## Ba₂Al₃FeO₈ (P3, no. 143)
OFR2 results
total magnetic moment per atom: 0.36 μ_B/atom

## ZrMnZn₃Hg (R3m, no. 160), +0.8% [0001] uniaxial strain
HSE12s results
density of states within about 0.2 eV of the Fermi energy: 0.503 states/eV per atom
spin polarization ratio near the Fermi energy: -10.88 %
largest on-site spin moment: 4.476 Bohr magnetons

## NpBr₃ (P6₃/m, no. 176), biaxially strained by +2.4% in the (0001) plane, cell otherwise fixed
PBEsol results
total magnetic moment per atom: 1.00 μ_B/atom

## SrTlO₃ (Pm3̄m, no. 221)
SCAN results
cell volume per atom: 15.0 Å^3/atom

## CdSnSTe (P2₁/m, no. 11)
r2SCAN results
cell volume per atom: 26.5 Å^3/atom

## Sr₅Pt₄ (C2/m, no. 12)
MACE-MPA-0 (machine-learned potential) results
wavenumber of the lowest-lying optical phonon at the Brillouin zone centre (negative if imaginary): 38.70 cm-1

## Sc₄Ir₃ (R3̄m, no. 166)
PET-OMat-S (machine-learned potential) results
elastic stiffness c44: 55.90 GPa
Poisson's ratio (Hill): 0.341
longitudinal acoustic velocity (polycrystalline average): 4.446 km/s
speed of sound (shear waves, polycrystal): 2.182 km/s
elastic Debye temperature θ_D: 273.9 K

## TaNb₂Si₂ (P4/mbm, no. 127)
r2SCAN results
E_f: -0.69 eV atom⁻¹

## ZrNb₂MoS₈ (Imm2, no. 44)
GFN1-xTB (tight binding) results
density of states within about 0.4 eV of the Fermi energy: 0.750 states/eV per atom

## SrZrO3 (Cmcm), +5.4% shear strain between [100] and [001]
HSE06 results
average distance from each atom to its closest neighbor: 2.183 Å
d_min(O–first shell): 2.084 Å
distance from O to its farthest first-shell neighbor: 2.103 Å

## Ba₂YTaO₆ (P4/mmm, no. 123)
r2SCAN results
cell volume per atom: 15.3 Å^3/atom

## Sr₂ScNbO₆ (I4/m, no. 87)
HSE06 results
calculated E_g^dir: 4.539 eV

## VTe (Cmcm, no. 63), +2% (001) biaxial strain
HSE12s results
total magnetic moment per atom: 0.00 μ_B/atom

## PbGeSeO₆ (P312, no. 149), -0.75% [0001] uniaxial strain
MACE-MPA-0 (machine-learned potential) results
cell volume per atom: 13.3 Å^3/atom

## CuAlF₅ (Immm, no. 71)
rSCAN results
remark: doubtful: it includes the strain energy of another functional's geometry
E_f: -2.99 eV atom⁻¹

## Pt₄Te (P4̄2₁c, no. 114)
PET-OMat-S (machine-learned potential) results
wavenumber of the lowest-lying optical phonon at the Brillouin zone centre (negative if imaginary): -25.80 cm-1

## Pd₃Cu₂In₂ (R3̄m, no. 166), -0.5% (0001) biaxial strain
HSEsol results
calculated electronic band gap: 0.00 eV

## CaLi₄Sb₂ (R3̄m, no. 166)
r2SCAN results
directional harmonic mean hole mass ⟨1/m_h*⟩⁻¹: 0.298 mₑ

## MnCdZn₂ (I4/mmm, no. 139)
PBEsol results
E_f: 0.16 eV atom⁻¹

## NaZn₂AlSe₄ (I4̄2m, no. 121)
SG4 results
elastic Debye temperature θ_D: 218.0 K

## MgVF6 (Cm)
HSE06 results
crystallographic density D_x: 2.798 g cm⁻³
average distance from each atom to its closest neighbor: 1.823 Å
a: 17.94 Å
b: 5.501 Å
lattice parameter c: 7.499 Å
angle β between the conventional lattice vectors a and c: 114.4 degrees

## ScGa₂AlN₄ (I4̄, no. 82)
r2SCAN results
elastic stiffness c13: 153.5 GPa
elastic stiffness c33: 244.1 GPa
elastic stiffness c44: 116.6 GPa
Poisson's ratio (Hill): 0.308
longitudinal acoustic velocity (polycrystalline average): 7.898 km/s
speed of sound (shear waves, polycrystal): 4.159 km/s

## Fe₃Co₄Mn₃ (P3m1, no. 156), using the Fe₃Co₄Pd₃ cell parameters
optB86b-vdW results
calculated electronic band gap: 0.00 eV

## CeIrAl₄Ga₂ (P4/mmm, no. 123), under +2.25% shear between [110] and [001]
SevenNet-l3i5 (machine-learned potential) results
strain-induced change in total energy: 0.813 meV per atom
shear stress component: 0.617 GPa

## ordered MoS₀.₅Se₁.₅ (Cm, no. 8)
rev-vdW-DF2 results
energy relative to the ordered P21/m structure: 3.219 meV per atom

## Al₂ZnSnN₄ (Pm, no. 6)
r2SCAN results
cell volume per atom: 11.9 Å^3/atom

## Sc3PbO (Pm-3m)
LDA results
density of states within about 0.2 eV of the Fermi energy: 0.959 states/eV per atom

## Ba₂SiO₄ (P2₁/m, no. 11), -1.2% (100) biaxial strain
PBEsol results
cell volume per atom: 17.3 Å^3/atom
measured: unstrained Ba2SiO4 (Pnma): volume = 15.84 Å³/atom (diffraction)

## PbMgSSe (R3̄m, no. 166)
PET-MAD-S 1.6 (machine-learned potential) results
elastic stiffness c44: 41.77 GPa
Poisson's ratio (Hill): 0.262
longitudinal acoustic velocity (polycrystalline average): 4.173 km/s
speed of sound (shear waves, polycrystal): 2.370 km/s
elastic Debye temperature θ_D: 274.1 K

## Pb₅SnS₃Te₃ (P3m1, no. 156), -2.4% [0001] uniaxial strain
HSE06 results
cell volume per atom: 29.7 Å^3/atom

## Ti₃Pt₃Ge₂Si (Imm2, no. 44), +0.8% (001) biaxial strain
PBEsol results
remark: doubtful
average electron effective mass: 0.53 mₑ

## coesite (SiO₂), -2% (100) biaxial strain
PBEsol results
absorption edge at α = 10 μm⁻¹: 7.505 eV
reflectivity at 589 nm: 6.304 %
refractive index n (λ = 589 nm): 1.671
k at 589 nm: 0.000
refractive index n (λ = 193 nm): 1.902
k at 193 nm: 0.002
measured: unstrained SiO2 (coesite, monoclinic, C2/c): refractive index = 1.599 (at 589 nm)